r2SCAN predicts that Fe₇Al₈ [C2/m] has a formation energy of -0.2 eV per atom. r2SCAN gives a PdGeO₄(11-1) slab [P2₁/c] a surface energy of 1.2 J/m². r²SCAN+rVV10 predicts that Al₂SnO₅ [C2/c] has a density of 5.42 g/cm³, an energy above competing phases of 44 meV/atom and a cohesive energy of 5.94 eV/atom. r2SCAN gives AlTiTaN₄ [I2₁2₁2₁] a formation energy of -1.4 eV per atom. r²SCAN+U predicts that Cu5FeSc2Ga4O13 [P-6m2] has a bulk modulus of 168 GPa. r2SCAN gives ZrTi5V2Mn4C2 [I-4m2] a shear modulus of 80 GPa and a Young's modulus of 196 GPa. r2SCAN predicts that FeInO3 [Pnma] has a volume of 11 Å³ per atom. Measurements on FeInO3 (P63/mmc) find a volume of 11.67 Å³/atom (296 K, diffraction). r2SCAN predicts that a Zr₂Nb₄Fe₇(01-18) slab [R-3m] has a surface energy of 2.5 J/m². r2SCAN gives TaSi₂ (tantalum disilicide) [Fddd] (ISPIN = 1) a formation energy of -0.4 eV per atom. When TaSi2 (P6222) is measured, the formation enthalpy is -27.9 kcal/mol (298 K). r²SCAN+U predicts that YMnInO₅ [Cm] (remark: the magnetic order is undecided) has a largest atomic moment of 2.74 μB, a magnetisation of 0.37 T and a lead of parallel spins over the best other order of 0.0 meV per magnetic atom. r2SCAN gives a FeCo₄Ga₃(110) slab [P4/mmm] a work function of 4.8 eV. r2SCAN gives W₂RuSi₃ [P1] a magnetic moment of 0.0 μB per atom.